Calculated properties

compound & symmetry & case & theory & result \\
\hline
Zr$_5$GeSb$_3$ & P6$_3$/mcm, no. 193 & pH: 7 & a Pourbaix diagram (r2SCAN, with tabulated energies of ions and oxides) & energy above the Pourbaix hull at pH = 7 and E = 1.23 V 7.29 eV per atom; atomic fraction lost to dissolution or gas evolution at pH 7 and 1.23 V (excluding O and H) 33 %; volume of oxygen-bearing solid decomposition products relative to the original volume at 1.23 V and pH 7 1.1 \\
Ca$_2$Lu$_2$O$_5$ & Cmcm, no. 63 & - & r²SCAN & atomic volume 13.5 Å³/atom \\
NaCrBr$_3$ & Pnma, no. 62 & - & HSE06+D3 & E$_{form}$ -1.39 eV per atom \\
VSi2O2N2 & P-3m1 & - & r2SCAN+rVV10 & magnetic moment per atom 0.00 μB per atom \\
Sc$_2$BeB$_5$ & R$\bar{3}$m, no. 166 & - & GGA-PBE & atomic volume 9.2 Å³/atom \\
CrVO$_3$(OH) & Pm, no. 6 & - & r2SCAN+U+rVV10 fit to orders, Monte Carlo & T$_C$ (energy-mapping method) 158 K \\
V$_{13}$Ga$_3$ & Fm$\bar{3}$, no. 202 & - & GGA-PBE & magnetic moment per atom 0.00 μB per atom \\
Sc2Zr3Os4Cl2 & P-4m2 & - & GGA-PBE & magnetic moment per atom 0.00 μB per atom \\
Li$_2$ZnO$_2$ & P2/m, no. 10 & - & r2SCANh & calculated E$_g$ 3.90 eV \\
Li$_4$CdO$_3$ & R$\bar{3}$m, no. 166 & - & r²SCAN & calculated min. direct gap 3.24 eV \\
LuNiIn$_2$ & Cmcm, no. 63 & - & r²SCAN & E$_{form}$ -0.48 eV per atom \\
CaIrO3-type NaCoF$_3$ & - & - & r2SCAN+U & E$_{form}$ -2.62 eV per atom \\